Simulation summary

Task: estimate the r2SCAN result for V1 Zn1 in P21/m, #11.
Answer: V/N 14 Å³/atom

Task: estimate the r2SCAN result for Mg4 Pd4 Si3 in C2/c, #15.
Answer: V/N 17 Å³/atom

Task: estimate the r2SCAN result for Ca2Pd6BSb in R-3m.
Answer: V/N 19 Å³/atom

Q: What does r2SCAN give for Ag1 F6 Zn2 in P42/mnm, #136?
A: The V/N is 12 Å³/atom.

Q: What does r2SCAN give for Sr2MnReN4 in Pmmn?
A: The V/N is 16 Å³/atom.

Task: estimate the r2SCAN result for Ag2 P1 S3 in P21/c, #14.
Answer: V/N 21 Å³/atom
As measured, Ag2 P1 S3 (P21/c) has a volume of 20.92 Å³/atom (diffraction).

Q: What does r2SCAN give for Cr1 Si1 Ta1 in Pnma, #62?
A: The V/N is 14 Å³/atom.

Q: What does r2SCAN give for Rh2ZnAl in Pmma?
A: The V/N is 13 Å³/atom.

Task: estimate the r2SCAN result for Ac2 Na1 Nb1 O6 in P21/c, #14.
Answer: V/N 15 Å³/atom

Q: What does r2SCAN give for CoRhIrPt in P4mm?
A: The V/N is 14 Å³/atom.

Q: What does r2SCAN give for Ir3 Rh2 V3 in Immm, #71?
A: The V/N is 14 Å³/atom.

Q: What does r2SCAN give for Al2 Au1 La1 in Cmcm, #63?
A: The V/N is 21 Å³/atom.

Task: estimate the r2SCAN+U result for Cr1 K2 O12 Pu3 in Cm, #8.
Answer: V/N 17 Å³/atom

Q: What does r2SCAN give for Hf2Co3Si4 in Cmce?
A: The V/N is 13 Å³/atom.

Task: estimate the r2SCAN+rVV10 result for NaAgGa2Cl8 in P-3.
Answer: V/N 26 Å³/atom

Task: estimate the r2SCAN result for B2 Ge1 Ir5 Mg2 in P4/mbm, #127.
Answer: V/N 13 Å³/atom

Task: estimate the r2SCAN+rVV10 result for C40H28MnN2O6 in P-1, #2.
Answer: V/N 10 Å³/atom

Q: What does r2SCAN+rVV10 give for O3 P4 S6 in P21/m, #11?
A: The V/N is 21 Å³/atom.

Task: estimate the r2SCAN result for Ba1 Cu1 Na1 O2 in P2/c, #13.
Answer: V/N 17 Å³/atom

Task: estimate the r2SCAN+U result for F6 Mg1 Mo1 Na1 in P-31c, #163.
Answer: V/N 13 Å³/atom

Q: What does r2SCAN give for Ca1 In4 Mg1 in Immm, #71?
A: The V/N is 26 Å³/atom.

Q: What does r2SCAN give for Nb1 Ta3 V8 in P3m1, #156?
A: The V/N is 15 Å³/atom.

Task: estimate the r2SCAN result for O3 W1 in P-421m, #113.
Answer: V/N 14 Å³/atom
Experiment gives O3 W1 (P21/c) a volume of 13.24 Å³/atom (diffraction).

Task: estimate the r2SCAN result for Ca1 Ni6 Sn6 in Immm, #71.
Answer: V/N 17 Å³/atom